DFT results

monoclinic SrMn4O7 [C2/c, #15] was studied in DFT (r2SCAN), where its maximum site-projected spin moment equals 3.890 μ_B. Within HSE06@PBE, cubic BaSrZrHfO6 [F-43m, #216] is found to have a calculated direct band gap of 5.298 eV. magnesite (MgCO3) was studied in DFT-PBEsol (remark: without LO-TO splitting), where its highest phonon wavenumber at q = 0 (without LO–TO splitting) equals 1448 cm⁻¹. When MgCO3 (R-3c) is measured, the highest zone-centre phonon is 1446 cm⁻¹ (single crystal, Raman). Within PW91, monoclinic CdAl2Se2Te2 [C2, #5] (remark: doubtful: it includes the strain energy of another functional's geometry) is found to have a ΔE_f of -0.65 eV per atom.